Computed values

Compound, Symmetry, System, observed, Theory, Remark, Result
vacancy-ordered double perovskite rubidium hexachlorostannate, -, -, volume 28.94 Å³/atom (diffraction), r²SCAN, -, volume 29.1 Å³/atom
FeSeO4 (iron(II) selenate), Cmcm, -, -, PBE+U, not the ground state, net moment 0.67 μB/atom
Pb2SbVO6, P4/mmm, -, -, GGA-PBE, -, density of states at the Fermi level 0.251 states/eV per atom; spin polarisation near the Fermi level 82.19 %; largest spin moment on one atom 1.476 μB
wurtzite GaAs, P63mc, -, "GaAs (P63mc): highest zone-centre phonon 267 cm⁻¹ (nanostructure, Raman scattering at room temperature)", r²SCAN, without LO-TO splitting, top optical phonon 265 cm-1
YTaAg3Ga3, P-4m2, +1.5% biaxial strain in the (110) plane, -, r²SCAN, -, "energy relative to the unstrained cell 4.018 meV/atom; mean in-plane stress, positive in tension 2.276 GPa"
Ga3AlN4, Cm, +2% biaxial strain in the (100) plane, "Ga3AlN4 (alloy, P63mc): band gap 3.95 eV (film, 106 nm, 300 K, spectroscopic ellipsometry)", GGA-PBE, -, calculated smallest direct gap 1.964 eV
Cs6OCl4, R-3c, -, -, HSE06@PBE, -, calculated smallest direct gap 3.677 eV
Al6PAs5, Pm, -1.5% biaxial strain in the (001) plane, -, PET-OMat-S (machine-learned potential), -, volume 22.6 Å³/atom
YGa4AlN6, P3m1, -, -, r²SCAN, -, mean electron mass 0.20 m_e
ZrVCSi, R3m, -, -, AM05, -, calculated band gap 0.00 eV
ordered Sc0.25Al0.75N, P3m1, at 16 GPa, -, TPSS, -, mean electron mass 0.87 m_e
HfZrC2O8, I-4m2, at 1.5 GPa, -, PW91, -, hole mass (harmonic mean over directions) 2.165 m_e
Zr2GeSiS2, P-4m2, "+1.6% biaxial strain in the (001) plane, other dimensions held", -, GGA-PBEsol, without LO-TO splitting, top optical phonon 309 cm-1
Mg3Zn2CdS3Se3, P31m, -, -, GGA-PBEsol, -, mean electron mass 0.15 m_e
LuY2O4Cl, P4/mmm, -, -, PET-OMAD-S (machine-learned potential), -, volume 16.3 Å³/atom
α-cristobalite silicon dioxide, -, -2% uniaxial strain along [001], -, Tersoff (force field), -, "energy relative to the unstrained cell 0.888 meV/atom; uniaxial stress, positive in tension -0.908 GPa"
La2ZnTiO6, Fm-3m, -, -, SevenNet-l3i5 (machine-learned potential), -, shear modulus (Hill average) 53.66 GPa; Young's modulus (Hill average) 145.6 GPa; elastic constant C11 247.8 GPa; elastic constant C12 130.5 GPa; elastic constant C44 50.58 GPa; Poisson's ratio (Hill average) 0.357
LiMg2, P-3m1, -, -, PET-OMat-S (machine-learned potential), -, shear modulus (Hill average) 15.52 GPa; Young's modulus (Hill average) 38.76 GPa; elastic constant C11 49.94 GPa; elastic constant C12 21.74 GPa; elastic constant C13 9.13 GPa; elastic constant C33 51.98 GPa
Sr2TiRuO6, P4/mmm, +1.6% biaxial strain in the (001) plane, -, GGA-PBEsol, -, strain normal to the (001) plane -0.928 %
Sc2Co2N3Cl3, P-6m2, -, -, revPBE, not the ground state, density of states within about 0.2 eV of the Fermi level 0.791 states/eV per atom; spin polarisation near the Fermi level -41.24 %; largest spin moment on one atom 2.176 μB
Sc3GaO6, R3, at 20 GPa, -, GGA-PBEsol, -, volume 10.6 Å³/atom
Fe2CoPd, Pmmm, -0.5% biaxial strain in the (010) plane, -, GGA-PBEsol, -, longest distance from Co to its first shell of neighbours 2.920 Å; strain normal to the (010) plane 0.826 %
HfSiO4 (hafnium orthosilicate), I-4m2, +1.5% biaxial strain in the (001) plane, "unstrained HfSiO4 (hafnon, I41/amd): density 6.97 g/cm³ (calculated from X-ray cell, synthetic)", DFT-LDA, -, lattice constant a 3.737 Å; lattice constant c 9.603 Å; density 6.700 g/cm³; mean distance to the nearest neighbour 1.825 Å; shortest distance from Si to its first shell of neighbours 1.729 Å; longest distance from Si to its first shell of neighbours 1.889 Å
Mg3SeTe2, Imm2, -, -, DFT-LDA, -, lowest optical phonon at the zone centre (negative if imaginary) 49.66 cm⁻¹